Simulation summary

titanium gallium carbide (Ti₃GaC₂) (space group P6₃/mmc); PET-OMAD-S (machine-learned potential); bulk modulus 157 GPa
Gd-Pd-In compound GdPd₂In₃ (space group P6/mmm); SevenNet-l3i5 (machine-learned potential); elastic constant C44 27.30 GPa; Poisson's ratio (Hill average) 0.364; longitudinal speed of sound in a polycrystal 3.804 km/s; transverse speed of sound in a polycrystal 1.758 km/s; elastic Debye temperature 211.2 K
Zr₆SiGe₅ (space group C2); r²SCAN; volume 18.5 Å³/atom
strontium magnesium hydride (Sr₂MgH₆) (space group P3̄m1); r²SCAN; volume 12.1 Å³/atom
Rb2CuBr7 (space group I4/mmm); evGW0@PBEsol; calculated band gap 1.99 eV
Co2PdSiO4 (space group Fmm2), -1.5% biaxial strain in the (001) plane; r²SCAN; volume 11.6 Å³/atom
YTiNO₂ (space group I2₁2₁2₁); MACE-MPA-0 (machine-learned potential) (remark: without LO-TO splitting); highest zone-center phonon frequency 803 cm-1
hafnium zirconium nitride (Hf₃Zr₂N₄) (space group C2/m); GGA-PBEsol; formation energy -1.80 eV/atom
Al₄SiC₄ (space group P6₃mc); r2SCAN-L; hole mass (harmonic mean over directions) 1.098 m_e
M-gadolinium niobate, +2% uniaxial strain along [010]; HSE; net magnetic moment 1.17 μB/atom
C4H9N5 (space group C2/c), -1.5% biaxial strain in the (001) plane, other dimensions held; rVV10; calculated smallest direct gap 4.996 eV
C9H11ClN2O (space group P-1), at 1.5 GPa; HSE06+D3; lattice constant a 6.771 Å; lattice constant b 8.688 Å; lattice constant c 8.593 Å; density 1.512 g/cm³; mean distance to the nearest neighbour 1.126 Å; shortest distance from O to its first shell of neighbours 0.978 Å; vs expt.: C9H11ClN2O (P-1): a = 7.275, b = 8.882, c = 9.323 Å (single crystal, 293 K, single-crystal X-ray diffraction, on the paper's own axes)
Rh-Ni-Cu compound Rh₄NiCu₅ (space group P3m1); r2SCAN+rVV10 (remark: doubtful: it includes the strain energy of another functional's geometry); formation energy 0.07 eV/atom
Cu5PtNi2 (space group I4/mmm); r²SCAN; formation energy -0.03 eV/atom
Ga₇N₅P₂ (space group I4̄m2); r²SCAN; volume 13.6 Å³/atom
Sr-Pt-Ga compound SrPtGa (space group P2₁3); r²SCAN; formation energy -0.93 eV/atom